Calculated properties

Within HSE06, Li6BeON2 [R-3m] is found to have a V/N of 8.8 Å^3/atom.
tetragonal LaTh<sub>2</sub>SiN<sub>5</sub> [I4/mcm, tetragonal] was studied in r²SCAN, where its V/N equals 14.3 Å^3/atom.
As measured, Sr2Cu6P5 (I4/mmm) has a volume of 16.06 Å³/atom (293 K, diffraction). Within GGA-PBE, tetragonal Sr<sub>2</sub>Cu<sub>6</sub>P<sub>5</sub> [I4/mmm, tetragonal] is found to have a V/N of 16.1 Å^3/atom.
tetragonal KHfIO<sub>6</sub> [P4/nmm, tetragonal] was studied in r²SCAN, where its V/N equals 13.5 Å^3/atom.
Within r²SCAN+rVV10, orthorhombic In<sub>2</sub>BrCl [Amm2, orthorhombic] is found to have a V/N of 29.8 Å^3/atom.
Within r²SCAN, tetragonal K<sub>3</sub>Mo<sub>2</sub>NF<sub>6</sub> [I4/mmm, tetragonal] is found to have a V/N of 15.8 Å^3/atom.
Within r²SCAN+U+rVV10, trigonal Mg<sub>4</sub>NiO<sub>4</sub>(OH)<sub>2</sub> [P-3m1, trigonal] is found to have a V/N of 8.7 Å^3/atom.
Within r²SCAN, orthorhombic CsNaCuSb [Pbcm, orthorhombic] is found to have a V/N of 32.4 Å^3/atom.
Within r²SCAN, rhombohedral Cs<sub>4</sub>Rb<sub>2</sub>Np<sub>2</sub>O<sub>9</sub> [R-3m, rhombohedral] is found to have a V/N of 21.5 Å^3/atom.
Within GGA-PBE, orthorhombic MnIrP [Pnma, orthorhombic] is found to have a V/N of 13.5 Å^3/atom.
Within r²SCAN, Zr3Fe2H9 [P2/m] is found to have a V/N of 8.2 Å^3/atom.
Experimentally, FeO (R-3m) has a volume of 10.04 Å³/atom (12 K, diffraction). Within r²SCAN+U, orthorhombic FeO [Cmcm, orthorhombic] is found to have a V/N of 10.3 Å^3/atom.
Within GGA-PBE, tetragonal Cs<sub>2</sub>Cu<sub>2</sub>HfTe<sub>4</sub> [P4<sub>2</sub>/mcm, tetragonal] is found to have a V/N of 34.7 Å^3/atom.
orthorhombic CsCoCl<sub>4</sub> [F222, orthorhombic] was studied in r²SCAN+U, where its V/N equals 40.4 Å^3/atom.
orthorhombic YO(OH) [Cmc2<sub>1</sub>, orthorhombic] was studied in r²SCAN+rVV10, where its V/N equals 12.8 Å^3/atom.
Experimentally, DyBi2O4Cl (P4/mmm) has a volume of 16.52 Å³/atom (diffraction). tetragonal DyBi<sub>2</sub>O<sub>4</sub>Cl [P4/mmm, tetragonal] was studied in r²SCAN+rVV10, where its V/N equals 16.4 Å^3/atom.